{"formula": "Zr4O11H6", "sg": "C2", "xc": "HSE06", "calculated direct gap E_g^dir [eV]": 5.40}
{"formula": "Zr5Pt2In4", "sg": "Pbam", "case": "(011) surface", "xc": "r2SCAN", "γ_surf [J m-2]": 1.6}
{"formula": "half-Heusler TiPtGe", "sg": "F-43m", "xc": "HSE06", "calculated direct gap E_g^dir [eV]": 2.55, "calculated band gap including spin-orbit coupling [eV]": 1.52}
{"formula": "MgWN2", "sg": "P63/mmc", "xc": "RPA on RPBE's orbitals, for r2SCAN+rVV10's lowest face", "RPA surface energy [J m-2]": 2.82}
{"formula": "CuGaTe2", "sg": "Pna21", "observed": "CuGaTe2 (I-42d): band gap 1.24 eV (at about 300 K); CuGaTe2 (chalcopyrite, I-42d): band gap 1.18 eV", "xc": "HSE06", "calculated direct gap E_g^dir [eV]": 1.46, "calculated band gap including spin-orbit coupling [eV]": 1.18}
{"formula": "Zr4Be2Ge6TeS", "sg": "P4mm", "xc": "r2SCAN", "compression modulus [GPa]": 97}
{"formula": "titanium beryllium carbide (Ti2Be2C3)", "sg": "R-3m", "xc": "r2SCAN", "rigidity modulus [GPa]": 219, "E [GPa]": 504}
{"formula": "AgInSnSe2S2", "sg": "Imma", "xc": "r2SCAN", "atomic volume [Å³ per atom]": 24}
{"formula": "strontium hafnium phosphide (SrHfP2)", "sg": "R-3m", "xc": "HSE06", "calculated E_g [eV]": 0.0}
{"formula": "Y3InAs2Te2", "sg": "P3m1", "xc": "r2SCAN", "compression modulus [GPa]": 47}
{"formula": "SrCu2GeSe4", "sg": "Ama2", "xc": "r2SCAN", "atomic volume [Å³ per atom]": 24}
{"formula": "potassium strontium nickel germanide (KSr2Ni5Ge5)", "sg": "P4/mmm", "xc": "r2SCAN+rVV10", "atomic volume [Å³ per atom]": 20}
{"formula": "Mg2SnGeP4", "sg": "Pc", "xc": "r2SCAN+rVV10", "compression modulus [GPa]": 68}
{"formula": "LiMg2Al5Te10", "sg": "I-4", "xc": "r2SCAN+rVV10", "density [g/cc]": 4.26, "decomposition energy ΔE_d (compound minus competing phases) [meV per atom]": 7, "cohesive energy per atom [eV per atom]": 3.43}
{"formula": "promethium boride (PmB4)", "sg": "P4/mbm", "case": "(221) surface", "xc": "RPBE", "nitrogen adsorption energy calculated with the RPBE functional [eV]": -1.10}
{"formula": "CsZnScSe2S", "sg": "Cmcm", "xc": "HSE06", "calculated direct gap E_g^dir [eV]": 2.80, "calculated band gap including spin-orbit coupling [eV]": 2.69}
{"formula": "BeAl2SiN4", "sg": "I-4", "xc": "r2SCAN", "density [g/cc]": 3.26, "decomposition energy ΔE_d (compound minus competing phases) [meV per atom]": 39, "cohesive energy per atom [eV per atom]": 5.83}
{"formula": "Ga8Si48Te7", "sg": "R3m", "xc": "HSE06", "calculated E_g [eV]": 0.4}
{"formula": "nickel zinc phosphide (NiZnP)", "sg": "P4/nmm", "case": "H_i defect", "xc": "r2SCAN", "E_b of one added H atom [eV]": -1.12, "lattice volume expansion due to a single hydrogen interstitial [Å³]": 4.2, "change in total magnetization of the cell upon insertion of one H atom [μ_B]": 0.00}
{"formula": "intermetallic Th2Ir2Pt4Ga", "sg": "C2/m", "case": "without spin polarization", "xc": "r2SCAN", "calculated E_g [eV]": 0.0}
{"formula": "Sc4AlN3", "sg": "Pmmn", "case": "(001) surface", "xc": "r2SCAN", "γ_surf [J m-2]": 1.3}
{"formula": "promethium aluminum nitride (Pm8Al3N6)", "sg": "P2/m", "xc": "r2SCAN", "heat of formation [eV per atom]": -1.3}
{"formula": "BeAl3SiAs5", "sg": "P2", "case": "Ga_Si defect", "xc": "derived from HSE06, and from a hydrogen-like model (on r2SCAN's band mass), and from the study of a defect (r2SCAN, against HSE06's band edges)", "formation energy of ionized Ga at the VBM [eV]": -0.76}
{"formula": "Ni3Sn", "sg": "P63/mmc", "case": "(10-10) surface, slab: large", "xc": "r2SCAN", "E_ads(H) from r2SCAN [eV]": -0.65, "E_ads(S) from r2SCAN [eV]": -1.70, "r²SCAN adsorption energy difference ΔE_H* − ΔE_S* [eV]": 1.05}